DFT results

Within EAM (force field), Fe6PtPd5 in P4/mmm (-1.6% uniaxial strain along [100]) is found to have a strain energy per atom of 1.681 meV per atom and a uniaxial normal stress (compression negative) of -2.611 GPa.
Ga3PAs2 in Cc, monoclinic ((010) in-plane biaxial strain of +0.75%) was studied in DFT (LDA), where its calculated E_gap equals 0.7 eV.
Within DFT (LDA), AlAuSe2 in Pmn21, orthorhombic (uniaxial [100] strain of +1.2%) is found to have a direction-averaged hole mass mh (harmonic mean) of 0.228 m0.
Ni5PtFeMn in Pmmm, orthorhombic was studied in LAK, where its density of states within about 0.2 eV of the Fermi energy equals 0.355 states/eV per atom, its spin polarization near EF equals -19.66 % and its highest spin moment of any atom equals 3.790 μB.
Al4Br7 in R-3m, rhombohedral was studied in DFT-PBEsol, where its electron effective mass m* equals 0.42 m0.
Within DFT (r2SCAN), wurtzite zinc selenide is found to have a calculated E_gap of 2.0 eV. In the lab, it shows a band gap of 2.8 eV (wurtzite, 0 K, direct).
Within PBE+U, Ag2Ni2O3 in P212121 is found to have a volume of 14 Å³ per atom.
Within PBE+D3(BJ), Al2GaAs3 in I-4m2, tetragonal is found to have a volume of 23 Å³ per atom.
Within DFT-PBEsol, Ti3CN2 in C2/m, monoclinic is found to have a volume of 9 Å³ per atom.
rock-salt ScSe in Fm-3m was studied in PET-MAD-S 1.6 (machine-learned potential) (remark: doubtful: it includes the strain energy of another functional's geometry), where its ΔHf equals -1.8 eV/atom.
Within DFT-PBE, cesium-I is found to have a bulk modulus of 2 GPa. In experiments on it, the bulk modulus is 2 GPa (300 K).
Within RPBE, Bi2LaLi3 in P-3m1, trigonal ((0001) in-plane biaxial strain of +1%) (remark: without LO-TO splitting) is found to have a highest Γ-point phonon frequency of 322 cm-1.
MoTiN2 in P-6, hexagonal was studied in TPSS, where its calculated E_gap equals 0.0 eV.
Within revPBE, ordered LiCl0.75Br0.25 in Cmmm, orthorhombic is found to have a bulk modulus of 26 GPa.
Within DFT-PBEsol, GeTi3O8 in R3m, rhombohedral ((0001) in-plane biaxial strain of +1.2%) (remark: doubtful) is found to have a direction-averaged hole mass mh (harmonic mean) of 1.542 m0.
wurtzite CdTe in P63mc was studied in PBE0, where its calculated E_gap equals 2.0 eV. Experimentally, CdTe (P63mc) has a band gap of 1.47 eV (film, UV-Vis absorption).
BaSr2Sn3O9 in P4/mmm (+1.5% biaxial strain in the (001) plane) was studied in rigid-ion Morse (force field), where its volume equals 14 Å³ per atom.
Within DFT-PBEsol, ordered ZnS0.5Se0.5 in P3m1, trigonal (P3m1 atomic arrangement with 25% mixed pairs) is found to have a configurational energy relative to the ordered P3m1 structure containing 38% unlike pairs of -0.135 meV per atom.
Within MACE-MPA-0 (machine-learned potential), ordered Mg0.75Hg0.25Te in R3m, rhombohedral is found to have a ΔHf of -0.7 eV/atom.
Within PET-OMat-S (machine-learned potential), CuAu-I Al0.5Ga0.5As is found to have a bulk modulus of 63 GPa.
InAlSe3 in Cm was studied in DFT (r2SCAN), where its average distance from the Se site to the atoms in its nearest-neighbour shell equals 2.539 Å.
ZrLi4S3O in Cmc21, orthorhombic (uniaxial [100] strain of +1.6%) was studied in HSE06@PBE, where its calculated E_gap equals 3.8 eV.
Within BLYP, delta-hafnium nitride is found to have a volume of 12 Å³ per atom. As measured, it has a volume of 11.53 Å³/atom (diffraction).
Within DFT (LDA), a 2D form of SnPbO2 (both in-plane lattice constants changed by +3.2%) is found to have an IP of 4.7 eV.